cubic perovskite BaRuO3 (Pm-3m), at 4 GPa; PBEsol; lattice constant a 3.944 Å; density 7.753 g/cm³; mean distance to the nearest neighbour 2.135 Å; vs lab value: BaRuO3 (Pm-3m) at ambient pressure: a = 4.006 Å (powder X-ray diffraction)
Ba₂FeCrF₉ (P2₁, monoclinic); PBE+U; lattice constant a 5.875 Å; lattice constant b 7.699 Å; lattice constant c 9.064 Å; β of the conventional cell 91.70 °
In₇P₄As₃ (Cm, monoclinic), +1.2% biaxial strain in the (001) plane; PBEsol; lattice constant a 18.56 Å; lattice constant b 4.266 Å; lattice constant c 10.26 Å; density 5.093 g/cm³; mean distance to the nearest neighbour 2.571 Å; shortest distance from P to its first shell of neighbours 2.551 Å
ordered In₀.₅Ga₂.₅P₂ (R3m, rhombohedral); LDA; lattice constant a 3.788 Å; lattice constant c 50.12 Å; density 4.697 g/cm³; mean distance to the nearest neighbour 2.351 Å